{"compound": "Nb2 Ru5 Ta2 Ti1", "space_group": "No. 123", "method": "LDA", "density of electronic states g(E) within roughly 0.2 eV on either side of the Fermi level [states/eV per atom]": 0.899}
{"compound": "O2 Ta1", "system": "two-dimensional (2D) nanosheet", "method": "PBE", "density of electronic states g(E) within roughly 0.2 eV on either side of the Fermi level [states/eV per atom]": 0.852}
{"compound": "Mo1 Nb1 Pt6", "space_group": "No. 187", "system": "+2% [0001] uniaxial strain", "method": "WC", "density of electronic states g(E) within roughly 0.2 eV on either side of the Fermi level [states/eV per atom]": 0.556}
{"compound": "AgBi", "space_group": "P4/mmm", "method": "PBE", "density of electronic states g(E) within roughly 0.2 eV on either side of the Fermi level [states/eV per atom]": 0.385, "mean carrier speed at the Fermi energy [10⁵ m/s]": 11.64}
{"compound": "Cd2 Zr1", "space_group": "No. 227", "system": "lattice fixed to that of ZrZn2", "method": "LAK", "density of electronic states g(E) within roughly 0.2 eV on either side of the Fermi level [states/eV per atom]": 1.131}
{"compound": "Hg1 Sb1 Se2", "space_group": "No. 166", "method": "PBEsol", "density of electronic states g(E) within roughly 0.2 eV on either side of the Fermi level [states/eV per atom]": 0.478, "mean carrier speed at the Fermi energy [10⁵ m/s]": 7.384}
{"compound": "C2 Hf1 N3 Nb4", "space_group": "No. 160", "system": "(0001)-plane biaxial strain: -0.8%", "method": "PBEsol", "density of electronic states g(E) within roughly 0.2 eV on either side of the Fermi level [states/eV per atom]": 0.316, "strain energy [meV/atom]": 2.368, "⟨σ∥⟩ (tension positive) [GPa]": -4.341}
{"compound": "La1 Mn1 Si2", "space_group": "No. 63", "system": "(100)-plane biaxial strain: +3.6%", "method": "PBE", "density of electronic states g(E) within roughly 0.2 eV on either side of the Fermi level [states/eV per atom]": 0.413, "spin polarisation near the Fermi level [%]": -9.89, "highest spin magnetic moment among all atomic sites [μ_B]": 2.038, "strain energy [meV/atom]": 24.54, "⟨σ∥⟩ (tension positive) [GPa]": 5.613, "measured": "La1 Mn1 Si2 (Cmcm): ordered moment = 2.07 μB (for Mn, give or take 0.19, at 2 K, by neutron diffraction, on a powder)"}